First-principles data

PBEsol predicts that FeCoPtNi (Pmmm) (+0.8% biaxial strain in the (010) plane) has a net magnetic moment μ of 1.39 μ_B/atom. In experiments on unstrained Fe0.25Co0.25Ni0.25Pt0.25 (alloy, Fm-3m), the saturation moment per atom is 1.464 μB (magnetization isotherm at 50 K).
PBE+U gives orthorhombic Gd2AuGeSi2 (No. 69) a net magnetic moment μ of 0.00 μ_B/atom.
LDA gives monoclinic intermetallic CrGa4 (No. 12) (+2% equibiaxial strain in (001), other strain components zero) a net magnetic moment μ of 0.00 μ_B/atom.
LDA predicts that Co (Fm-3m) has a net magnetic moment μ of 1.53 μ_B/atom. Experimentally, it has a saturation moment per atom of 1.7 μB (fcc, bulk phase value).